Simulation summary

At the binary-encounter-Bethe (BEB) theory on Hartree-Fock orbitals with an ωB97M-V threshold level, gaseous CrO3 (name: chromium trioxide) (remark: not checked against measurements; its ionization threshold is unsure; Hartree-Fock's electronic state may differ from DFT's) shows an electron-impact ionization rate coefficient (Maxwellian electrons, kT = 2 eV) of 3.9e-17 m³/s, an electron-impact ionization rate coefficient (Maxwellian electrons, kT = 3 eV) of 4.9e-16 m³/s, an electron-impact ionization rate coefficient (Maxwellian electrons, kT = 5 eV) of 4.6e-15 m³/s and an electron-impact ionization rate coefficient (Maxwellian electrons, kT = 10 eV) of 3.2e-14 m³/s. According to RPBE, B2 RuAl (Pm-3m) has a lattice constant a of 3.0215 Å. In the lab, it shows a = 2.992 Å (diffraction). According to TASK, O vacancy near the amorphous HfO2/amorphous InGaZn4O7 interface (at a depth of 1.8 Å in amorphous InGaZn4O7 from interface 1, with 1 Ga, 1 In and 2 Zn nearest neighbors) (remark: one site in one model; shallow levels aren't counted; a lower structure may be missing) has a stable charge across the gap of amorphous InGaZn4O7 of 2 e. According to PBEsol + dilute-defect thermodynamics, Al on Y's site in Al2Y (Fd-3m) (remark: not checked against measurements) has an effective formation energy at low temperature (stoichiometric crystal) of 1.72 eV. According to HSE06, interstitial C in 4H-SiC (P63mc) (net spin 2 μB at charge 0 and 1 μB at charge -1, in a metastable form at charge -1) (remark: the spin is unsure; such values missed their lab check) has a relaxation energy (charge 0, from the geometry of charge -1) of 0.36 eV, a Huang Rhys factor (charge 0, from the geometry of charge -1) of 4.6, an effective phonon energy (charge 0, along the 0/-1 configuration coordinate) of 70 meV, a relaxation energy (charge -1, from the geometry of charge 0) of 0.33 eV, a Huang Rhys factor (charge -1, from the geometry of charge 0) of 4.2 and an effective phonon energy (charge -1, along the 0/-1 configuration coordinate) of 68 meV. According to r2SCAN+rVV10, a free-standing (100) film of 8 cation layers cut from anatase (I41/amd) TiO2 (2×1 cell, with 4 × (O replaced by 2 F) on each face per 72 Å² cell) (remark: not checked against measurements) has a surface energy (mean of both faces, relative to the crystal and free HF and H2O at 0 K) of -0.49 J/m², an energy change from the bare film (per O replaced by 2 F, taking up HF and giving off H2O, negative if favorable) of -1.636 eV, a magnitude of the difference between its faces' vacuum levels of 0.00 eV and a change in ionisation energy from the bare film (from the bulk band edge, mean of both faces) of 2.29 eV. At the PBEsol level, LuNiGa2 (Cmcm) (r2SCAN structure, axes a < c < b) shows a product ρλ of resistivity and mean free path (constant mean free path, along a) of 11.7 ×10⁻¹⁶ Ω m², a product ρλ of resistivity and mean free path (constant mean free path, along b) of 19.6 ×10⁻¹⁶ Ω m², a product ρλ of resistivity and mean free path (constant mean free path, along c) of 22.6 ×10⁻¹⁶ Ω m² and a product ρλ of resistivity and mean free path (constant mean free path, from the conductivity's mean over directions) of 16.6 ×10⁻¹⁶ Ω m². At the LDA + Kubo-Greenwood on PBEsol geometries level, a random distribution of silicon vacancies in ScSi (scandium monosilicide) (Cmcm) (6.2 defects per 100 lattice sites, i.e. 12% of the Si sublattice, static lattice, directionally averaged) (remark: not checked against measurements; run without spin, though such a defect may be magnetic) shows a residual resistivity of 126 μΩ cm and a residual resistivity per defect concentration of 20 μΩ cm per % of sites. At the r2SCAN on r2SCAN+rVV10 geometries level, a C atom (in C4H10Al; bonded to 2 H, C and Al, and to Ir of the surface) of reacted AlEt3 (split into C4H10Al (on Ir and O) and C2H5 (on O)) on (2×2) phase of fcc-site O on Ir(111) at 1/4 ML coverage (adsorption density 0.98 nm⁻²) (remark: other products may be lower) shows a Bader charge of C (ground state) of -0.36 e, a Bader charge of C (with the core hole, counting its charge) of -1.17 e and an adsorbate's gain of Bader electrons with the core hole (which overstates the charge transfer) of 0.67. At the r2SCAN level, an O vacancy (charge +1; the missing O was bonded to 1 In and 2 Ga; nearest metals Ga at 1.7 Å, In at 1.8 Å, Ga at 2.5 Å, Zn at 3.4 Å and In at 3.4 Å) in InGaZnO4 (amorphous, low density, 5.53 g/cm³) (remark: not checked against measurements; a learned potential made the glass; this form is never the stable one in HSE06) shows a standard deviation of the whole ESR pattern from In, Ga and H hyperfine splittings of 130.6 mT, a standard deviation of the whole ESR pattern from In, Ga and H hyperfine splittings (without the nucleus that adds most) of 49.1 mT and a participation ratio of the spin (as a share of a cell of about 170 atoms) of 0.051. According to PBEsol, the band of the bend of SiH bonded to two Cl and Si (the higher in wavenumber of 2 such; one mode per cell) at the reacting site after the step SiH2Cl2(g) → SiHCl2* + H* (at two bonded surface atoms (bare Si and bare Si)) on Si(110) with adsorbed H covering the rest of the surface (cell area 1.3 nm²) (remark: not checked against measurements; the product may have lower forms; rough, from few k-points) has an infrared intensity (per cell, summed over both in-plane directions) of 79 km/mol. According to r2SCAN+rVV10, monoclinic (P21/c) HfO2 with Al on 6.25% of the cation sites and Ta on 6.25% of the cation sites (clamped to the polar phase's (001) plane at +2% biaxial strain, in its own lowest orientation, one quasi-random Hf28Al2Ta2O64 cell) (remark: not checked against measurements) has a mean static permittivity (at fixed strain) of 18.0, a static permittivity normal to the film (at fixed strain, with its long axis in the film's plane and its twofold axis in the film's plane) of 20.4, a mean optical permittivity of 4.56, a lowest principal static permittivity (at fixed strain) of 15.1, a middle principal static permittivity (at fixed strain) of 18.5 and a highest principal static permittivity (at fixed strain) of 20.5. At the r2SCAN level, an O atom (bonded to 3 Ga; 2.61 Å from the defect) at an O vacancy holding one H (charge -1; as H on metal; the missing O was bonded to 3 Ga; nearest metals Ga at 1.3 Å, Ga at 1.6 Å, Ga at 2.6 Å, Ga at 3.5 Å and Ga at 3.5 Å) in amorphous Ga2O3 (remark: not checked against measurements; a learned potential made the glass; metals trap two of the electrons, and in HSE06 such forms are almost never as stable as charge +1; without the cell's charged background, about 0.2 eV higher per unit of positive charge; with the core hole its sign may differ) shows an initial-state O 1s binding-energy shift (relative to its element's mean in the defect-free film) of -0.14 eV and an initial-state O 1s binding-energy shift (relative to the same atom without the defect) of -0.16 eV. According to ωB97M-V/SMD//B3LYP-D4, the first transition state in the aqueous cleavage of the Ge-O bond of Ge(OH)3-OGe(OH)3 (a cluster model of GeO2) by HO2⁻ (keeping its O-O bond) (3 further explicit waters, etchant at 1 mol/L, associative path; at this point: Ge-O forms and H transfer) has a Ge-O Wiberg bond order (bond to the leaving group) of 0.73, an intrinsic atomic orbital charge on the central Ge of 1.72 e, an intrinsic atomic orbital charge on the leaving O of -0.95 e and a Ge-O Wiberg bond order (forming bond) of 0.24. According to r2SCAN, an O atom (bonded to 2 Ga and 1 Zn; 3.05 Å from the defect) at interstitial H (charge +1; as a hydroxyl; nearest metals Zn at 2.3 Å, Ga at 2.4 Å, Ga at 2.7 Å, Zn at 2.8 Å and Zn at 3.2 Å) in a-InGaZnO (In:Ga:Zn = 1:1:4) (remark: not checked against measurements; a learned potential made the glass; includes a lasting rearrangement of the glass; without the cell's charged background, about 0.2 eV higher per unit of positive charge; with the core hole its sign may differ) has an initial-state O 1s binding-energy shift (relative to its element's mean in the defect-free film) of 0.12 eV and an initial-state O 1s binding-energy shift (relative to the same atom without the defect) of 0.10 eV. According to r2SCAN+rVV10, the reaction B-N + H2 → B-H + H-N of one molecule with one B-N bond in amorphous SiBCN (hydrogen content 8 at.%, cell composition Si28B24N54C8H10) (at one 1.49 Å bond picked as typical, with the attacked B bonded to 2 N and 1 C, and the leaving N to 1 B and 2 Si at angles of 104° and 129° to the bond, with the molecule beside it, before it reacts) (remark: the glass is a bond-switching model) has a Bader charge of the attacked B of 2.17 e, a Bader charge of the leaving N of -2.29 e, a Bader charge of the molecule's attacking H of 0.02 e and a Bader charge of the transferred H of -0.03 e. According to HSE06 ΔSCF on r2SCAN+rVV10 geometries, a C atom (in C6H15O3Si; bonded to 3 H and C; one of 3 alike) of reacted Si(OEt)4 (split into C6H15O3Si (on O) and C2H5O (on Si)) on dried a-SiO2 with strained, exposed Si atoms and 1.4 free OH groups per nm² (adsorption density 0.69 nm⁻²) (remark: its lab check passed, but had no case like this; one small patch, and a learned potential made the glass; the surface is metastable, as it has a lower form; other products may be lower) has a core-level C 1s binding energy (from the vacuum level of the adsorbate-free surface, calibrated to one measured line) of 290.68 eV. According to HSE06 on r2SCAN geometries, an O atom (bonded to 1 In and 2 Ga at 1.86 to 2.18 Å) in a-InGaZnO (In:Ga:Zn = 4:2:3) (defect-free quenched configuration #3) (remark: such values missed their lab check; a learned potential made the glass) has a quadrupole coupling C_Q of ¹⁷O of 5.18 MHz. According to rev-vdW-DF2 on r2SCAN+rVV10 geometries, the reaction Si-O + HF → Si-F + H-O of one molecule with one Si-O bond in porous organosilicate glass (SiCOH) with two methyl groups to three Si (modelled as Si27C18O45H54) (at one 1.62 Å bond picked as typical, with the attacked Si bonded to 3 O and 1 C, and the leaving O to 2 Si at an angle of 141° to the bond) (remark: barely checked against measurements; the glass is a bond-switching model; probably about 0.2 eV too low, to judge by coupled cluster on molecules) has a transition-state energy (relative to the free gas and the empty glass) of 0.88 eV and an activation barrier (from the molecule's lowest state beside the bond) of 1.28 eV. According to rev-vdW-DF2, Al(C2H5)3F adsorbed on the Al/Ir-terminated IrAl(110) surface (remark: this method missed its lab check; a bond is so stretched that an adsorbate may be little more than its pieces) has a formation energy (against Al(s), CH4(g), HF(g) and H2(g)) of 1.07 eV. According to r2SCAN+rVV10, a free-standing (001) slab of tetragonal (P42/nmc) HfO2 with 6 cation layers (indexing cell 3.6 Å × 3.6 Å × 5.2 Å, H2O uptake of 4 per 25 Å² per side) (remark: not checked against measurements; the film left that phase as it relaxed, and what it became depends on the search; some molecules are loosely bound and turn easily; sensitive to the arrangement of H) has a mean Bader charge of H2O bound to no cations (at the face with the higher vacuum level) of 0.00 e. According to ωB97M-V//ωB97X-D3(BJ), the gas-phase dissociative electron attachment e⁻ + AsMe2(NCO) → AsMe(NCO)⁻ + CH3 (remark: not checked against measurements) has a thermochemical threshold energy at 0 K of 1.37 eV. At the B2GP-PLYP-D3(BJ)//ωB97X-D3(BJ) level, the gas-phase dissociation SnHMe3 → SnHMe2 + CH3 (remark: not checked against measurements) shows a bond dissociation energy at 0 K of 2.90 eV. At the RPBE//rev-vdW-DF2 level, adsorbed NH on the (10-11) surface of ruthenium (surface cell area 0.93 nm²) (remark: at best metastable in rev-vdW-DF2; lies above a mixture of thinner and denser layers in rev-vdW-DF2) shows a mean formation energy per adsorbate (14.0 per nm², against NH3(g) and H2(g)) of 0.64 eV.